Simulation summary

DFT-PBE predicts that the (010) surface of HfZrSi2 [Pmc21] (10.6 Å film) has an average nearest-neighbour interatomic distance of 2.574 Å, a slab thickness d between the centres of the outermost atoms of 9.513 Å and a closest atom–atom distance of 2.424 Å. DFT-PBEsol gives the N_{O} defect (site 3 of 3) in Ruddlesden–Popper Sr3V2O7 [I4/mmm] (14.3% N-doped) a spin polarization ratio near the Fermi energy of 22.05 %, a total spin moment ms of the cell of 0.608 μ_B and a highest spin magnetic moment among all atomic sites of 0.312 μ_B. rev-vdW-DF2 gives HfZrSe4 (hafnium zirconium selenide) [P-3m1] (+1.5% biaxial strain in the (0001) plane) a lattice constant a of 3.784 Å and a unit-cell parameter c of 12.26 Å. DFT-PBEsol predicts that the (1 0 0) surface plane of Fe4Co intermetallic [C2/m] (5.7 Å thick film) (remark: doubtful) has a mean density of states in a window of roughly ±0.2 eV centred on EF of 0.872 states/eV per atom. r2SCAN+SOC gives the H_{i}^0 defect in InGaPSb [R3m] (supercell size: 28 atoms, reference: pure elements) (remark: doubtful: it includes the strain energy of another functional's geometry) a defect formation enthalpy ΔHf of 0.57 eV. PBE+D3(BJ) predicts that the (0001) α-quartz SiO2 surface (7.3 Å thick film) (remark: doubtful: it includes the strain energy of another functional's geometry) has a surface energy per unit area of 2.37 J/m². As measured, SiO2 (quartz, P3121) has a mean surface energy of 0.78 J/m² (powder). DFT-HSE06 gives a (001) thin film of Sr2VO4 (strontium vanadium oxide) (slab thickness of about 13 Å) a theoretical band gap Eg of 0.00 eV. PET-OMat-S (machine-learned potential) predicts that Hf2NbC3 (hafnium niobium carbide) [Immm] has a B0 of 247 GPa. DFT-PBEsol predicts that ferroelectric LiNbO3 [R3c] (remark: doubtful) has a unit-cell parameter c of 13.82 Å. As measured, it has a = 5.147, c = 13.856 Å (trigonal R3c, 298 K). DFT-PBEsol gives the (0 0 1) surface plane of LiCu2F5 (lithium copper fluoride) [Cmcm] (14.6 Å thick film) a total magnetic moment per atom of 0.25 μ_B/atom. PBE+D3(BJ) predicts that a neutral S vacancy (site 1 of 3) in NbSnS3Se [P3m1] (24-atom cell) has a mean density of states in a window of roughly ±0.4 eV centred on EF of 0.348 states/eV per atom. PBE+U predicts that the (0 1 0) TiGeO4 surface [Cmmm] (12.9 Å thick film) has a CBM depth below vacuum of 5.92 eV. PET-MAD-S 1.6 (machine-learned potential) gives the (0 0 1) rock-salt LuN surface (11.9 Å thick film) a surface energy per unit area of 1.53 J/m². PBE+D3(BJ) predicts that the C_{N} defect (site 7 of 8) in Ge3Si3N8 [Pm] (1 out of 16) (remark: doubtful: it includes the strain energy of another functional's geometry) has a substitutional energy of 3.20 eV. DFT (LDA) gives PbAs2O6 [P-31m] a theoretical band gap Eg of 2.05 eV. DFT-PBE predicts that the V_{Si}^0 defect in C54 TiSi2 [Fddd] (36 atoms per supercell) has a mean density of states in a window of roughly ±0.4 eV centred on EF of 0.442 states/eV per atom. PBE+rVV10L gives a sheet of MoSSe [Pm] (1 layer) (remark: doubtful) a CBM depth below vacuum of 4.33 eV. DFT (LDA) gives a neutral Ni vacancy (site 1 of 2) in CoNi3Si8 [Pmmm] (24-atom cell, from the pure elements) (remark: doubtful: it includes the strain energy of another functional's geometry) a defect formation enthalpy ΔHf of 2.81 eV. WC predicts that the (11-20) surface plane of Ga2AlP3 (gallium aluminum phosphide) [P3m1] (7.7 Å thick film) has a CBM depth below vacuum of 4.17 eV. DFT-PBEsol predicts that the (0 1 0) TeO2 surface [P2_12_12_1] (7.4 Å thick film) has an average nearest-neighbour interatomic distance of 1.891 Å, a slab thickness d between the centres of the outermost atoms of 6.748 Å and a closest atom–atom distance of 1.823 Å. DFT-PBE gives sphalerite ZnTe a lattice constant a of 6.162 Å. Measurements on it find a = 6.101 Å (zincblende, 298 K). PW91 predicts that ZrTiC (zirconium titanium carbide) [R3m] has a mean density of states in a window of roughly ±0.2 eV centred on EF of 0.532 states/eV per atom and a Fermi-surface average of vF of 3.288 10⁵ m/s. DFT-PBE gives KSn2AsBr2 [P-6m2] a mean atomic volume of 32.5 Å³/atom. DFT-r2SCAN predicts that the (1 1 0) surface plane of MgAgSb (magnesium silver antimonide) [F-43m] (11.4 Å thick film) (remark: doubtful: it includes the strain energy of another functional's geometry) has a surface energy per unit area of 0.69 J/m². DFT (LDA) predicts that CdMgTe2 (cadmium magnesium telluride) [P3m1] has a mean atomic volume of 33.3 Å³/atom. DFT-PBE gives GaAlAsSb [R3m] (remark: doubtful: the gap is so narrow that the bands may be inverted) a hole effective mass mh* harmonically averaged over directions of 0.080 m₀. DFT-r2SCAN predicts that a nanosheet of Ti2PbBiO6 (titanium lead bismuth oxide) [R3] (number of layers: 1) has a mean density of states in a window of roughly ±0.2 eV centred on EF of 0.710 states/eV per atom. PBE+D3(BJ) gives Cs2TeBr3Cl3 [Fmm2] a mean atomic volume of 34.6 Å³/atom. DFT-PBEsol gives orthorhombic CaMnO3 (remark: not the ground state) a highest spin magnetic moment among all atomic sites of 2.382 μ_B. In experiments on CaMnO3 (Pnma), the ordered moment is 2.6 μB (for Mn). WC gives the (11-20) surface plane of MgPtO2 (magnesium platinum oxide) [R-3m] (8.9 Å thick film) a mean density of states in a window of roughly ±0.2 eV centred on EF of 1.106 states/eV per atom. rigid-ion Morse (force field) predicts that the (0 0 1) surface plane of MgO (magnesium oxide) [Fm-3m] (6.2 Å thick film) has a surface energy per unit area of 1.11 J/m². When it is measured, the surface energy is 1.2 J/m² (rock-salt, (001) face). DFT-PBEsol gives the (11-20) MoSiC2 surface [R3m] (4.7 Å thick film) a mean density of states in a window of roughly ±0.2 eV centred on EF of 0.419 states/eV per atom.